Computed values

Calculations on ScRhNiGa (space group F-43m) with GGA-PBEsol yield an atomic volume of 14.0 Å3/atom.
With GGA-PBEsol, we obtain for Mo2CuAl (space group P4/mmm) (same cell size and shape as Ti2CuAl) a resistivity–mean free path product in the basal plane of 8.161 10⁻¹⁶ Ω m² and a ρλ along the c-axis of 14.86 10⁻¹⁶ Ω m².
Calculations on Hf2GeN (space group P63/mmc) (+2.4% isotropic strain within the (0001) plane) with GGA-PBEsol yield a D(E) averaged from about 0.2 eV below to about 0.2 eV above E_F of 0.388 states/eV per atom and an average in-plane stress (tensile positive) of 4.949 GPa.
With r²SCAN, we obtain for Sc3C2 (space group R-3m) a D(E) averaged from about 0.2 eV below to about 0.2 eV above E_F of 0.252 states/eV per atom.
Calculations on Ca2NiPd (space group Fm-3m) (same cell size and shape as Ca2PtPd) with r²SCAN yield a softest optical mode frequency at q = 0 (negative if unstable) of 77.88 cm-1.
Calculations on LiAlS2 (space group P-3m1) with r²SCAN yield a formation energy from the elements of -1.43 eV/atom.
With SevenNet-l3i5+D3(BJ) (machine-learned potential), we obtain for Cd2Zn4SeS5 (space group P1) (+3% [001] uniaxial strain) a strain energy per atom of 3.770 meV per atom and a uniaxial stress σ (positive in tension) of 1.899 GPa.
Calculations on Al3B2N4Sb (space group R3m) with DFT-LDA (remark: doubtful: it includes the strain energy of another functional's geometry) yield a formation energy from the elements of -0.88 eV/atom.
With DFT-LDA, we obtain for ordered CuIn0.5Al0.5SeS (space group P1) a calculated bandgap energy of 0.45 eV.
Measurements on unstrained SnS (Pnma) find a volume of 24.54 Å³/atom (diffraction). With r²SCAN, we obtain for α-SnS (-0.75% isotropic strain within the (001) plane) an atomic volume of 25.4 Å3/atom.
With PET-MAD-S 1.6 (machine-learned potential), we obtain for Y3Au2Ge (space group P4/mmm) an atomic volume of 23.1 Å3/atom.
With PBEsol0, we obtain for Cd2ZnS3 (space group P63mc) a calculated bandgap energy of 2.89 eV.